Computed values

When PbSc₂RuO₆ [R3] ((0001)-plane biaxial strain: -1%) is calculated with SevenNet-l3i5 (machine-learned potential) (remark: without LO-TO splitting), the highest Γ-point phonon frequency is 580 cm⁻¹. We ran r2SCAN on Ti₂Ru₃Al [P4/mmm] ((001)-plane biaxial strain: +3.6%) (remark: without LO-TO splitting) and found that its highest Γ-point phonon frequency is 373 cm⁻¹. When Sc₄PAsBi₂ [P2/m] (+1.8% [010]/[001] shear strain) is calculated with PBEsol (remark: without LO-TO splitting), the highest Γ-point phonon frequency is 301 cm⁻¹. We ran HSE06 on Ba2IrO4 [I4/mmm] (+2.4% shear strain between [100] and [001]) (remark: without LO-TO splitting) and found that its highest Γ-point phonon frequency is 585 cm⁻¹. When ordered ZnS₀.₆Te₀.₄ [C2] (+3% axial strain in the [010] direction) is calculated with Stillinger-Weber (force field) (remark: without LO-TO splitting), the highest Γ-point phonon frequency is 436 cm⁻¹. When Sc₄S [R3̄m] (at 2 GPa) is calculated with r2SCAN (remark: without LO-TO splitting), the highest Γ-point phonon frequency is 354 cm⁻¹. When ordered Sn₁.₅Si₁.₅Pb [P3m1] (+1% equibiaxial strain in (101̄0), other strain components zero) is calculated with PBEsol (remark: without LO-TO splitting), the highest Γ-point phonon frequency is 307 cm⁻¹. We ran PET-OMat-S (machine-learned potential) on Cu₂CdGeS₄ [I4̄] (constrained to the Cu₂ZnGeS₄ lattice) (remark: without LO-TO splitting) and found that its highest Γ-point phonon frequency is 369 cm⁻¹. Experimentally, unstrained Cu2CdGeS4 (Pmn21) has a highest zone-centre phonon of 388 cm⁻¹ (powder, 295 K, micro-Raman). We ran PET-MAD-S 1.6 (machine-learned potential) on L12 Pd3Sn [Pm-3m] (remark: without LO-TO splitting) and found that its highest Γ-point phonon frequency is 189 cm⁻¹. When Be₂AgGaSe₄ [I4̄2m] is calculated with HSE06 (remark: without LO-TO splitting), the highest Γ-point phonon frequency is 491 cm⁻¹. When PbMg₃SeTe₃ [P3m1] is calculated with HSE06 (remark: without LO-TO splitting), the highest Γ-point phonon frequency is 290 cm⁻¹. When MgBe2As2 [P-3m1] is calculated with PET-OMat-S (machine-learned potential) (remark: without LO-TO splitting), the highest Γ-point phonon frequency is 448 cm⁻¹. We ran PET-OMat-S (machine-learned potential) on L10 AuCu (+2% axial strain in the [110] direction) (remark: without LO-TO splitting) and found that its highest Γ-point phonon frequency is 186 cm⁻¹. We ran r2SCAN on Cd₃PBr₂Cl [Pm] (remark: without LO-TO splitting) and found that its highest Γ-point phonon frequency is 352 cm⁻¹. When ZrPt₂S₂Se₄ [C2/m] is calculated with r²SCAN+D3(BJ) (remark: without LO-TO splitting), the highest Γ-point phonon frequency is 316 cm⁻¹. When YIn₂ScN₄ [Pm] (constrained to the YIn₂GaN₄ lattice) is calculated with PBEsol (remark: without LO-TO splitting), the highest Γ-point phonon frequency is 654 cm⁻¹. When Hf₂Cr₃Mn [R3̄m] (+2.4% axial strain in the [112̄0] direction) is calculated with HSE06 (remark: without LO-TO splitting), the highest Γ-point phonon frequency is 346 cm⁻¹. When c-Zr₃N₄ (+1% equibiaxial strain in (110), other strain components zero) is calculated with PET-OMat-S (machine-learned potential) (remark: without LO-TO splitting), the highest Γ-point phonon frequency is 628 cm⁻¹. When BaF₂ [P6̄2m] is calculated with PBEsol (remark: without LO-TO splitting), the highest Γ-point phonon frequency is 346 cm⁻¹. In experiments on BaF2 (fluorite, Fm-3m), the highest zone-centre phonon is 240.9 cm⁻¹ (single crystal, 300 K, Raman spectroscopy). We ran N12 on NaLuO₂ [P6₃/mmc] (at 6 GPa) (remark: without LO-TO splitting) and found that its highest Γ-point phonon frequency is 537 cm⁻¹. We ran Tersoff (force field) on 15R-SiC [R3m] (uniaxial [112̄0] strain of +1.6%, laterally clamped) (remark: without LO-TO splitting) and found that its highest Γ-point phonon frequency is 962 cm⁻¹. Measurements on unstrained SiC (15R, R3m) find a highest zone-centre phonon of 965 cm⁻¹ (Raman). When Ca3SeC3 [P-6m2] (-2.25% uniaxial strain along [0001]) is calculated with WC (remark: without LO-TO splitting), the highest Γ-point phonon frequency is 1740 cm⁻¹. We ran GFN1-xTB (tight binding) on ordered Ge₀.₂Si₀.₈ [I4̄m2] (at 1 GPa) (remark: without LO-TO splitting) and found that its highest Γ-point phonon frequency is 449 cm⁻¹. We ran PET-MAD-S 1.6 (machine-learned potential) on YAgZnAl₂ [I4mm] (remark: without LO-TO splitting) and found that its highest Γ-point phonon frequency is 294 cm⁻¹. We ran PBEsol on BaAuCu [P6̄m2] (remark: without LO-TO splitting) and found that its highest Γ-point phonon frequency is 149 cm⁻¹. We ran r2SCAN on RaSrSe₂ [R3̄m] (remark: without LO-TO splitting) and found that its highest Γ-point phonon frequency is 141 cm⁻¹. When wolframite-type ScTaO₄ [P2/c] (uniaxial [100] strain of +2%, laterally clamped) is calculated with r²SCAN+D3(BJ) (remark: without LO-TO splitting), the highest Γ-point phonon frequency is 817 cm⁻¹. When hcp Fe ((112̄0)-plane biaxial strain: -1.5%) is calculated with LDA (remark: without LO-TO splitting), the highest Γ-point phonon frequency is 380 cm⁻¹. We ran PBEsol on ordered AlP₀.₅Sb₀.₅ [Pmc2₁] (at 2 GPa) (remark: without LO-TO splitting) and found that its highest Γ-point phonon frequency is 438 cm⁻¹. When TaMo₂ [Cmcm] is calculated with r2SCAN (remark: without LO-TO splitting), the highest Γ-point phonon frequency is 248 cm⁻¹. We ran PBEsol on Sc₂InN₃ [P3̄m1] (at 8 GPa) (remark: without LO-TO splitting) and found that its highest Γ-point phonon frequency is 643 cm⁻¹. When YSc₂InN₄ [Cmmm] (+1% equibiaxial strain in (001), other strain components zero) is calculated with PBEsol (remark: without LO-TO splitting), the highest Γ-point phonon frequency is 608 cm⁻¹.